Compound; Space group; Case; Functional; Remark; ΔH_f [eV atom⁻¹]; lab value
PtSi; I4/mcm; -; SevenNet-l3i5 (machine-learned potential); -; -0.60; PtSi (Pnma): formation enthalpy -120 kJ/mol, or -0.62 eV/atom (298.15 K)
Pb₂Na₃Cl₈; #2; -; PET-MAD-S 1.6 (machine-learned potential); -; -1.57; -
NiZn₂Ba₃O₆; #5; -; HSE06 hybrid DFT; -; -2.07; -
Zr₂O; #136; -; r2SCAN meta-GGA; -; -1.94; -
SnInPd₂Ni₄; #38; -; MACE-MPA-0 (machine-learned potential); -; -0.21; -
Sn₃PbTe₂Se₂; #65; -; SG4; -; -0.36; -
ordered Hf₀.₅Ti₀.₅Pd₂O₆; #12; -; SCAN; doubtful: it includes the strain energy of another functional's geometry; -1.55; -
MnTe₂S₆; #12; two-dimensional crystal, 1 layer; r2SCAN+rVV10; -; -0.20; -